When orthorhombic KLiO [Cmce] is calculated with DFT-HSE06, the calculated VBM–CBM gap is 4.12 eV.
We ran DFT-r2SCAN on the (001) facet of tetragonal GeO₄Sn [I4₁/a] and found that its VBM depth below vacuum is 8.20 eV.
When ZrGeO4 [I41/amd] is calculated with r²SCAN, Reuss's bound at 300 K, the r2SCAN Reuss-averaged bulk modulus at 300 K is 204.1 GPa. Experiment gives ZrGeO4 (I41/a) a bulk modulus of 238 GPa (high-pressure angle-dispersive powder X-ray diffraction).
We ran DFT-r2SCAN on triclinic gadolinium oxide [P1̄] (remark: the magnetic order is undecided) and found that its net spin moment is 0.23 Bohr magnetons per atom.
We ran derived from AMSET without the carriers' screening of phonons (r²SCAN's bands fitted to HSE06's, with spin-orbit coupling), and from the phonons' Boltzmann equation (r²SCAN+rVV10) on rhombohedral GaInTe₂ [R3m] (temperature: 300) and found that its maximum n-type thermoelectric figure of merit at 600 K (κL scaled from 300 K) is 0.56.
When the (0001) surface of Cu2AuVSe4 [P31] is calculated with DFT-r2SCAN (remark: may be polar), the specific surface energy is 0.50 J/m².
When trigonal AuBiS₂ [P3m1] is calculated with HSE06 with spin-orbit coupling, the proportion of conduction band edge spin polarization along one axis, HSE06 hybrid functional is 50 %, the CB-edge spin splitting Δc from HSE06 is 110 meV, the energy gap Eg from the HSE06 hybrid functional with spin–orbit interaction is 0.19 eV, the HSE06 spin-splitting energy ΔE at the VBM is 196 meV, the linear spin-splitting coefficient at the conduction band minimum (HSE06) is 2.23 eV Å and the overall uniaxial spin fraction at the conduction band minimum in HSE06 is 50 %.
When cubic C₃LiN₁₅Na₈ [Pm3̄m] is calculated with DFT-r2SCAN, the E_form is -0.38 eV/atom.